Simulation summary

Al2 Cr1 Ge1 (#139) | PBEsol | magnetization M: 0.00 Bohr magnetons per atom
Pt3 V1 (#221), at a pressure of 3 GPa | v2-sregTM | magnetization M: 0.32 Bohr magnetons per atom; vs lab value: Pt3 V1 (Pm-3m) at ambient pressure: saturation moment per atom 0.025 μB (4.2 K, high-field magnetization to 150 kOe)
C3 Hf5 Ta1 V1 (#156) | vdW-DF2 | magnetization M: 0.09 Bohr magnetons per atom
Cr3 Ga1 Hf1 Se8 (#160), 120° spin configuration | PBEsol | magnetization M: 0.00 Bohr magnetons per atom
Mo1 S2 Se4 V2 (#156) | LDA | magnetization M: 0.00 Bohr magnetons per atom
CuNi2IO6 (R3) | vdW-DF2 (remark: doubtful: the cells may be in different spin or electronic states, so their differences needn't come from the stated change) | magnetization M: 0.20 Bohr magnetons per atom
Al6 Ir1 Sm1 (#123) | WC (remark: not the ground state) | magnetization M: 0.72 Bohr magnetons per atom
SnB2VO6 (R-3) | OFR2 | magnetization M: 0.10 Bohr magnetons per atom
Fe1 Ni9 Zn2 (#123), at a pressure of 7.5 GPa | MGGAC | magnetization M: 0.66 Bohr magnetons per atom
Al2 Co3 Cu3 (#38), biaxial ε$_{∥}$ = +1.5%, (001) plane | r²SCAN | magnetization M: 0.55 Bohr magnetons per atom
Co2 Ga1 Sc3 (#123), ferromagnetic order | r²SCAN | magnetization M: 0.16 Bohr magnetons per atom
Co5 Cr1 (#123) | rev-vdW-DF2+SOC | magnetization M: 1.00 Bohr magnetons per atom
Br4 Cs2 O2 Pu1 (#12) | HSE06 | magnetization M: 0.22 Bohr magnetons per atom
Co4 Cu1 Pt5 (#123), biaxial ε$_{∥}$ = +2%, (001) plane | r²SCAN | magnetization M: 1.03 Bohr magnetons per atom
Ru5CoPd3Pt (Pmm2) | PBEsol | magnetization M: 0.18 Bohr magnetons per atom
Sc3Fe2Co6Ni (R-3m) | r²SCAN | magnetization M: 1.08 Bohr magnetons per atom